Computed values

rVV10 gives NbSnS3Se (Cm) (remark: doubtful: the gap is so narrow that the bands may be crossed or inverted) a calculated min. direct gap of 0.276 eV.

PBEsol0 gives the lead metastannate(1 1 0) surface (Cmcm, no. 63) (film thickness 12.4 Å) a calculated min. direct gap of 3.555 eV. In experiments on bulk PbSnO3 (Fd-3m), the band gap is 2.8 eV (powder, UV-vis diffuse reflectance).